Calculated properties

Calculations on tetragonal Rh2CoSb with PBEsol+SOC yield a magnetic moment of 0.51 Bohr magnetons per atom. In experiments on it, the saturation moment per atom is 0.65 μB (tetragonal D0_22 Heusler, single crystal, 2 K, magnetometry).
With HSE06, we obtain for orthorhombic K4Cu4SeS3 [Imm2, No. 44] ((010) biaxial strain, ε = -1.2%) a volume per atom of 22.3 Å3/atom.
With Stillinger-Weber (force field), we obtain for rhombohedral CdHg4S4Se [R3m, No. 160] (remark: without LO-TO splitting) a highest optical phonon frequency at Γ of 349 cm-1.
Calculations on rhombohedral RbInO2 [R-3m, No. 166] (using the KInO2 cell parameters) with PBEsol+D3 yield a calculated direct band gap of 2.562 eV.